GeO2 (I-42d, No. 122) was studied in HSE06@PBE, where its calculated widest band gap in the vicinity of the Fermi level equals 5.726 eV and its calculated energy separation between the highest filled and lowest empty states equals 5.726 eV. In the lab, GeO2 (rutile, P42/mnm) shows a band gap of 4.68 eV.
A neutral missing Zn atom (v_{Zn}) (site 2 of 8) in CdMgTe10Zn8 (P1, No. 1) (simulation box of 40 atoms) was studied in GGA-PBEsol (remark: doubtful: the moment doesn't fit the electron count, so bands are partly filled on this k-mesh), where its calculated widest band gap in the vicinity of the Fermi level equals 1.042 eV and its calculated energy separation between the highest filled and lowest empty states equals 0.000 eV.
As substituting for Se (As_{Se}) (next to 4 Mg) in HgMg2Se5Zn2 (I-4m2, No. 119) (substitution level 1/25) was studied in PBE0 (remark: doubtful: the k-mesh, or the interpolation on it, may be too coarse), where its calculated widest band gap in the vicinity of the Fermi level equals 1.322 eV.
A neutral O vacancy (site 2 of 2) in HCrO2 (Cc) (32-atom cell) was studied in DD-r2SCANH, where its calculated widest band gap in the vicinity of the Fermi level equals 2.143 eV, its calculated energy separation between the highest filled and lowest empty states equals 2.143 eV, its net spin magnetization integrated over the cell equals 0.000 Bohr magnetons and its maximum site-projected spin moment equals 3.339 Bohr magnetons. Experimentally, HCrO2 (phase not stated) has an optical gap of 3.0 eV (n-type inner layer of passive film on Cr, pH 8.5 buffer, photocurrent spectroscopy).
Al substituting for Sc (Al_{Sc}) in delafossite CuO2Sc (R-3m, No. 166) (substitution level 1/7) was studied in mTASK, where its calculated widest band gap in the vicinity of the Fermi level equals 3.199 eV and its calculated energy separation between the highest filled and lowest empty states equals 3.199 eV. Experimentally, undoped CuO2Sc (3-layer polytype, R-3m) has an optical gap of 3.88 eV (powder, UV-vis absorption spectra).
Within GGA-PBEsol, Al2InN4Sc (P3m1, No. 156) is found to have a calculated widest band gap in the vicinity of the Fermi level of 1.670 eV and a calculated energy separation between the highest filled and lowest empty states of 1.670 eV.
Within LDA, a neutral missing Sn atom (v_{Sn}) (4-fold site) in GeN8Si3Sn2 (R3m, No. 160) (simulation box of 28 atoms) (remark: doubtful) is found to have a calculated widest band gap in the vicinity of the Fermi level of 0.980 eV.
A neutral missing Sb atom (v_{Sb}) (site 6 of 6) in Al5InSb6 (Pm, No. 6) (simulation box of 48 atoms) was studied in HSE06, where its calculated widest band gap in the vicinity of the Fermi level equals 0.404 eV, its calculated energy separation between the highest filled and lowest empty states equals 0.404 eV, its net spin magnetization integrated over the cell equals 1 Bohr magnetons and its maximum site-projected spin moment equals 0.138 Bohr magnetons.